formula  symmetry  case  method  remark  result  experiment
CrGeTe3  -  two-dimensional structure, on the lattice of CrSiTe3  RPBE  -  electron affinity 4.47 eV  -
ZnSnO3  No. 155  -  PBEsol  -  lattice constant a 5.274 Å; lattice constant c 14.21 Å; density 6.757 g/cm³; mean distance to the nearest neighbour 2.030 Å; shortest distance from Sn to another atom 2.039 Å  -
TiTaGeSi3  No. 21  -  r2SCAN+rVV10  -  density of states within about 0.4 eV of the Fermi level 0.265 states/eV per atom  -
Ti2HfVSi8  C222  -  PBE  -  density of states within about 0.4 eV of the Fermi level 0.316 states/eV per atom  -
Y3AlO6  No. 146  -  HSE06@PBE  -  computed smallest direct gap 6.479 eV  -
orthorhombic RuB2  -  +0.8% biaxial strain in the (001) plane  r2SCAN+rVV10  -  volume 9.1 Å³ per atom  unstrained RuB2 (Pmmn): volume 8.97 Å³/atom (diffraction)
BaSnTi2O6  No. 107  -  PBE  -  hole mass (harmonic mean over directions) 1.242 m_e  -
SiGe7  No. 215  +2% biaxial strain in the (110) plane, other dimensions held  PBEsol  -  energy relative to the unstrained cell 9.419 meV/atom; mean in-plane stress, positive in tension 3.160 GPa  -
BAlAsSb  No. 25  -  MACE-MPA-0 (machine-learned potential)  doubtful: it relaxed to a cell whose proportions differ from the given one's by over 8%  volume 20.4 Å³ per atom  -
tetragonal YOCl  No. 129  +2.25% shear strain between [001] and [100]  PBE  -  energy relative to the unstrained cell 0.626 meV/atom; shear stress 0.517 GPa  -
WMoO6  Pmm2  -  SevenNet-l3i5 (machine-learned potential)  -  volume 14.6 Å³ per atom  -
ZrPCl  No. 115  at 1 GPa  PBEsol  -  lattice constant a 4.422 Å; lattice constant c 6.318 Å; density 4.239 g/cm³; mean distance to the nearest neighbour 2.605 Å; shortest distance from Cl to its first shell of neighbours 2.591 Å; longest distance from Cl to its first shell of neighbours 3.213 Å  -
low cristobalite (SiO2)  -  -  PBEsol  -  lowest optical phonon at the zone centre (negative if imaginary) 45.42 cm⁻¹; mean electronic relative permittivity 2.254  electronic permittivity 2.2 (along c)
B3AsSb2  No. 119  -  PBE  -  lowest optical phonon at the zone centre (negative if imaginary) 117.5 cm⁻¹  -
Pt2Pd3Ge2Sn3  No. 156  at 6 GPa  r²SCAN  -  density of states within about 0.2 eV of the Fermi level 0.434 states/eV per atom  -
RhCoAl2  No. 123  +1.5% uniaxial strain along [100]  RPBE  -  volume 13.0 Å³ per atom  -
MgSiNi3  No. 221  -  SevenNet-l3i5 (machine-learned potential)  -  elastic constant C11 223.5 GPa; elastic constant C12 2.17 GPa; elastic constant C44 -3.06 GPa  -
In3AlP2As2  No. 8  +2% biaxial strain in the (001) plane, other dimensions held  vdW-DF-C09  -  electron effective mass 0.04 electron masses  -
Sn3SiO8  No. 65  +1% biaxial strain in the (100) plane  PBE0@PBE  -  computed band gap 3.39 eV  -
MgTi2O4 spinel  No. 227  -0.8% biaxial strain in the (001) plane  r²SCAN  -  density 4.061 g/cm³; mean distance to the nearest neighbour 1.973 Å; shortest distance from Ti to its first shell of neighbours 2.044 Å; longest distance from Ti to its first shell of neighbours 2.051 Å; strain normal to the (001) plane 0.956 %  unstrained MgTi2O4 (spinel, Fd-3m): density 4.05 g/cm³ (pycnometry)
Ga2Al2SiO8  No. 12  +1.6% biaxial strain in the (001) plane  PBE  -  volume 10.4 Å³ per atom  -
Cs3As  No. 225  -  WC  -  hole mass (harmonic mean over directions) 0.733 m_e  -
BeSeO4  I-4  on the lattice of BeSO4  LAK  doubtful  hole mass (harmonic mean over directions) 2.565 m_e  -
TiW3  No. 12  +2% uniaxial strain along [010]  r²SCAN  -  lattice constant a 9.464 Å; lattice constant b 4.558 Å; lattice constant c 6.311 Å; density 15.53 g/cm³; mean distance to the nearest neighbour 2.704 Å; shortest distance from W to its first shell of neighbours 2.680 Å  -
face-centered cubic Pd  -  -  PBE  -  bulk modulus 169 GPa  bulk modulus 189 GPa (isothermal)
TiSiC2  No. 160  -0.8% uniaxial strain along [0001]  r2SCAN+D3(BJ)-ATM  -  electron effective mass 0.80 electron masses  -
orthorhombic perovskite BaTiO3  -  at 3 GPa  PBE  -  lowest optical phonon at the zone centre (negative if imaginary) -80.14 cm⁻¹; mean electronic relative permittivity 5.824; long-wavelength refractive index (mean over directions) 2.413  BaTiO3 (P4mm) at ambient pressure: electronic permittivity 5.76 (square of refractive index); BaTiO3 (orthorhombic, Amm2) at ambient pressure: refractive index 2.395 (at 589 nm, least principal value)
ZrSSe  No. 156  on the lattice of SnSSe  PBE+D3(BJ)  -  mean distance to the nearest neighbour 2.613 Å; mean distance from the Zr site to its 6 nearest neighbours 2.637 Å  -
Cs2NbPAs  No. 71  -  PBE  -  formation energy -0.05 eV per atom  -
SrSnO3  No. 127  -0.8% biaxial strain in the (001) plane  PBE  -  energy relative to the unstrained cell 1.534 meV/atom; mean in-plane stress, positive in tension -2.012 GPa  -
Cu2InScO4  No. 10  -  PBEsol  -  computed band gap 1.37 eV  -
BiGaN2  No. 156  -  PET-MAD-S 1.6 (machine-learned potential)  -  volume 16.0 Å³ per atom  -